In experiments on ZrO2 (P21/c), a = 5.145, b = 5.208 Å (monoclinic (baddeleyite), on the paper's own axes). When monoclinic ZrO2 is calculated with MS2, the lattice parameter a is 5.145 Å, the unit-cell parameter b is 5.228 Å, the lattice parameter c is 5.319 Å and the interaxial angle β is 99.44 °. Measurements on CaV2O6 (C2/m) find a = 10.049, b = 3.671, c = 7.033 Å (powder XRD, on the paper's own axes). We ran r2SCAN0 on the calcium vanadium oxide CaV2O6 [C2/m] and found that its lattice parameter a is 10.123 Å, its unit-cell parameter b is 3.624 Å, its lattice parameter c is 7.079 Å and its interaxial angle β is 103.28 °. Experimentally, BaLa2ZnO5 (I4/mcm) has a = 6.91, c = 11.598 Å (tetragonal, x-ray powder Rietveld refinement). When the barium lanthanum zinc oxide BaLa2ZnO5 [I4/mcm] is calculated with r2SCAN+D4, the lattice parameter a is 6.886 Å and the lattice parameter c is 11.558 Å. When HfTe2 (P-3m1) is measured, a = 3.95, c = 6.69 Å (1T). When 1T-HfTe2 is calculated with HSE06+D3, the lattice parameter a is 3.892 Å and the lattice parameter c is 6.440 Å.